{"formula": "hexagonal CoGe", "sg": "P6/mmm, hexagonal", "xc": "PET-OMat-S (machine-learned potential)", "C44 [GPa]": 84.91, "ν_VRH": 0.253, "longitudinal sound velocity vl (polycrystalline) [km s⁻¹]": 6.004, "transverse elastic wave velocity in the polycrystal [km s⁻¹]": 3.451, "Debye characteristic temperature from elastic data [K]": 474.3, "expt.": "CoGe (P213): Debye temperature 403 K (calorimetric, T^3 term of the low-temperature heat capacity)"}
{"formula": "Rb2SeCl6", "sg": "Fm-3m", "xc": "DFT-PBEsol", "C44 [GPa]": 9.22, "ν_VRH": 0.265, "longitudinal sound velocity vl (polycrystalline) [km s⁻¹]": 2.794, "transverse elastic wave velocity in the polycrystal [km s⁻¹]": 1.581, "Debye characteristic temperature from elastic data [K]": 173.4}
{"formula": "tetragonal TiPtNiHg", "sg": "I-4m2, tetragonal", "xc": "SevenNet-0 (machine-learned potential)", "remark": "doubtful: it relaxed to a cell whose proportions differ from the given one's by over 8%", "C44 [GPa]": 60.14, "ν_VRH": 0.405, "longitudinal sound velocity vl (polycrystalline) [km s⁻¹]": 4.070, "transverse elastic wave velocity in the polycrystal [km s⁻¹]": 1.624, "Debye characteristic temperature from elastic data [K]": 218.9}
{"formula": "rhombohedral Cd3MnS2Se2", "sg": "R-3m, rhombohedral", "xc": "MACE-MPA-0 (machine-learned potential)", "C44 [GPa]": 25.67, "ν_VRH": 0.323, "longitudinal sound velocity vl (polycrystalline) [km s⁻¹]": 4.153, "transverse elastic wave velocity in the polycrystal [km s⁻¹]": 2.122, "Debye characteristic temperature from elastic data [K]": 254.6}
{"formula": "cubic Ni2CoSi", "sg": "F-43m, cubic", "xc": "HSEsol", "C44 [GPa]": 131.1, "ν_VRH": 0.388}
{"formula": "rhombohedral Ca4HgPb2", "sg": "R-3m, rhombohedral", "xc": "SevenNet-l3i5 (machine-learned potential)", "C44 [GPa]": 10.82, "ν_VRH": 0.328, "longitudinal sound velocity vl (polycrystalline) [km s⁻¹]": 2.869, "transverse elastic wave velocity in the polycrystal [km s⁻¹]": 1.452, "Debye characteristic temperature from elastic data [K]": 151.3}
{"formula": "LiHfIrGe", "sg": "F-43m", "xc": "DFT-PBEsol", "C44 [GPa]": 110.6, "ν_VRH": 0.302, "longitudinal sound velocity vl (polycrystalline) [km s⁻¹]": 4.632, "transverse elastic wave velocity in the polycrystal [km s⁻¹]": 2.468, "Debye characteristic temperature from elastic data [K]": 334.4}
{"formula": "TiMoN2", "sg": "P-3m1", "xc": "MACE-MPA-0 (machine-learned potential)", "C44 [GPa]": 136.7, "ν_VRH": 0.302, "longitudinal sound velocity vl (polycrystalline) [km s⁻¹]": 8.978, "transverse elastic wave velocity in the polycrystal [km s⁻¹]": 4.785, "Debye characteristic temperature from elastic data [K]": 740.8}
{"formula": "tetragonal Ag8Pb", "sg": "I4/mmm, tetragonal", "xc": "MACE-MPA-0 (machine-learned potential)", "C44 [GPa]": 28.08, "ν_VRH": 0.377, "longitudinal sound velocity vl (polycrystalline) [km s⁻¹]": 2.946, "transverse elastic wave velocity in the polycrystal [km s⁻¹]": 1.311, "Debye characteristic temperature from elastic data [K]": 164.6}
{"formula": "cubic CsNa2Sb", "sg": "Fm-3m, cubic", "xc": "PBEsol+D3", "C44 [GPa]": 8.34, "ν_VRH": 0.266, "longitudinal sound velocity vl (polycrystalline) [km s⁻¹]": 2.914, "transverse elastic wave velocity in the polycrystal [km s⁻¹]": 1.646, "Debye characteristic temperature from elastic data [K]": 173.4}
{"formula": "tetragonal RhNi4", "sg": "I4/mmm, tetragonal", "xc": "SevenNet-l3i5 (machine-learned potential)", "C44 [GPa]": 109.5, "ν_VRH": 0.346, "longitudinal sound velocity vl (polycrystalline) [km s⁻¹]": 5.596, "transverse elastic wave velocity in the polycrystal [km s⁻¹]": 2.716, "Debye characteristic temperature from elastic data [K]": 400.3}
{"formula": "tetragonal Ir8Ga", "sg": "I4/mmm, tetragonal", "xc": "MACE-MPA-0 (machine-learned potential)", "C44 [GPa]": 184.5, "ν_VRH": 0.313, "longitudinal sound velocity vl (polycrystalline) [km s⁻¹]": 5.303, "transverse elastic wave velocity in the polycrystal [km s⁻¹]": 2.766, "Debye characteristic temperature from elastic data [K]": 378.4}
{"formula": "tetragonal K5CuO2Te", "sg": "P4/mmm, tetragonal", "xc": "MACE-MPA-0 (machine-learned potential)", "C44 [GPa]": 4.60, "ν_VRH": 0.330, "longitudinal sound velocity vl (polycrystalline) [km s⁻¹]": 3.648, "transverse elastic wave velocity in the polycrystal [km s⁻¹]": 1.837, "Debye characteristic temperature from elastic data [K]": 198.5}
{"formula": "TiFe2In", "sg": "P4/mmm", "xc": "MACE-MPA-0 (machine-learned potential)", "C44 [GPa]": 99.69, "ν_VRH": 0.263, "longitudinal sound velocity vl (polycrystalline) [km s⁻¹]": 5.327, "transverse elastic wave velocity in the polycrystal [km s⁻¹]": 3.022, "Debye characteristic temperature from elastic data [K]": 411.2}
{"formula": "HfMgTi2Bi2", "sg": "I4mm", "xc": "DFT-r2SCAN", "C44 [GPa]": 21.25, "ν_VRH": 0.321, "longitudinal sound velocity vl (polycrystalline) [km s⁻¹]": 3.682, "transverse elastic wave velocity in the polycrystal [km s⁻¹]": 1.892, "Debye characteristic temperature from elastic data [K]": 223.6}
{"formula": "Mn7Pt", "sg": "P4/mmm", "xc": "SevenNet-0 (machine-learned potential)", "remark": "not the ground state", "C44 [GPa]": 82.11, "ν_VRH": 0.375, "longitudinal sound velocity vl (polycrystalline) [km s⁻¹]": 4.722, "transverse elastic wave velocity in the polycrystal [km s⁻¹]": 2.112, "Debye characteristic temperature from elastic data [K]": 315.6}